* Be3MgO4 (No. 6): LDA theoretical minimum vertical band gap 5.637 eV
* TiSnS4 (No. 119), P = 1.5 GPa: AM05 theoretical minimum vertical band gap 0.446 eV
* Mg6CdZnO8 (No. 10): HSE06@PBE theoretical minimum vertical band gap 4.410 eV
* LaAgSn2O6 (No. 123), P = 8 GPa: HSE06@PBE theoretical minimum vertical band gap 3.603 eV
* Sc2O3 (scandium sesquioxide) (No. 33): r²SCAN+rVV10 theoretical minimum vertical band gap 4.798 eV; vs experiment: Sc2O3 (Ia-3): band gap = 5.7 eV
* VIrSi (No. 216): HSE06 theoretical minimum vertical band gap 1.957 eV
* MgZn3O4 (No. 156), ε_biax = +0.8% in the (0001) plane: GLLB-SC theoretical minimum vertical band gap 3.008 eV; vs experiment: MgZn3O4 (alloy, P63mc): band gap = 3.83 eV (film, optical absorption)
* NaLaHf2O6 (No. 25): r²SCAN theoretical minimum vertical band gap 4.513 eV